Simulation summary

[PET-OMat-S (machine-learned potential)] Cr1 W5 (P4/mmm, tetragonal), on the lattice of V5Cr (remark: without LO-TO splitting): top zone-centre optical mode = 369 1/cm
[hybrid DFT (HSE06)] rhombohedral Sb, +1.12% shear strain between [1-100] and [0001] (remark: without LO-TO splitting): top zone-centre optical mode = 167 1/cm; vs measured: unstrained Sb (R-3m): highest zone-centre phonon 155.8 cm⁻¹ (single crystal, 7 K, femtosecond pump-probe reflectivity)
[DFT (r2SCAN)] InGaB2N4 (I-42m), at 4.5 GPa (remark: without LO-TO splitting): top zone-centre optical mode = 923 1/cm
[HSE06+D3] Br4 Rb1 S1 Ta1 (C2, monoclinic) (remark: doubtful: it relaxed to a cell whose proportions differ from the given one's by over 8%; without LO-TO splitting): top zone-centre optical mode = 523 1/cm
[DFT-PBEsol] As1 Au2 S4 Sb1 (P1, triclinic) (remark: without LO-TO splitting): top zone-centre optical mode = 405 1/cm
[rVV10] InSb3SeTe5 (R3m) (remark: without LO-TO splitting): top zone-centre optical mode = 162 1/cm
[PET-OMAD-S (machine-learned potential)] Mo2 Ta1 Ti1 (Fm-3m, cubic) (remark: without LO-TO splitting): top zone-centre optical mode = 266 1/cm
[PBEsol+D3] Cd2 Se1 Te2 Zn1 (I-4m2, tetragonal) (remark: without LO-TO splitting): top zone-centre optical mode = 192 1/cm
[DFT-PBEsol] In2 Mg1 O4 (Cmcm, orthorhombic) (remark: without LO-TO splitting): top zone-centre optical mode = 604 1/cm
[DFT-PBEsol] Ga1 Na1 S2 (I-42d, tetragonal), on the lattice of AgGaS2 (remark: without LO-TO splitting): top zone-centre optical mode = 390 1/cm
[DFT-PBEsol] Al1 As1 Ga2 P2 (I-4m2, tetragonal), at 3 GPa (remark: without LO-TO splitting): top zone-centre optical mode = 446 1/cm
[DFT (r2SCAN)] F3 Mo1 Na3 O3 (R3, rhombohedral), -3% biaxial strain in the (0001) plane (remark: without LO-TO splitting): top zone-centre optical mode = 932 1/cm
[MACE-MPA-0 (machine-learned potential)] Pd6 W1 Zn1 (P4/mmm, tetragonal) (remark: without LO-TO splitting): top zone-centre optical mode = 221 1/cm
[HSE03] Ta3Mo (Immm) (remark: without LO-TO splitting): top zone-centre optical mode = 217 1/cm
[DFT (r2SCAN)] Y4S2TeSeH4 (C2/m), on the lattice of La4S2TeSeH4 (remark: without LO-TO splitting): top zone-centre optical mode = 912 1/cm
[PET-OMat-S (machine-learned potential)] C1 Sn5 (P3m1, trigonal) (remark: without LO-TO splitting): top zone-centre optical mode = 481 1/cm
[DFT-PBEsol] Ca1 O6 Sn1 Y2 (R3, rhombohedral), +4.5% biaxial strain in the (10-10) plane, other dimensions held (remark: without LO-TO splitting): top zone-centre optical mode = 532 1/cm
[DFT-PBEsol] F1 Sc1 Se1 (P63/mmc, hexagonal) (remark: without LO-TO splitting): top zone-centre optical mode = 365 1/cm
[DFT-PBEsol] In1 Nb5 (P4/mmm, tetragonal) (remark: without LO-TO splitting): top zone-centre optical mode = 224 1/cm
[EAM (force field)] ZrNi6Al (P4/mmm) (remark: without LO-TO splitting): top zone-centre optical mode = 325 1/cm
[DFT (r2SCAN)] Ga1 Sb3 Zr2 (P-4m2, tetragonal), +2.4% shear strain between [100] and [001] (remark: without LO-TO splitting): top zone-centre optical mode = 202 1/cm
[DFT (r2SCAN)] In2 Se1 (P-3m1, trigonal), -1% biaxial strain in the (11-20) plane (remark: without LO-TO splitting): top zone-centre optical mode = 127 1/cm
[DFT (r2SCAN)] Cu2 Ga1 Rh1 (P4/mmm, tetragonal) (remark: without LO-TO splitting): top zone-centre optical mode = 246 1/cm
[MACE-MPA-0+D3(BJ) (machine-learned potential)] YGaO3 (Pcca) (remark: without LO-TO splitting): top zone-centre optical mode = 709 1/cm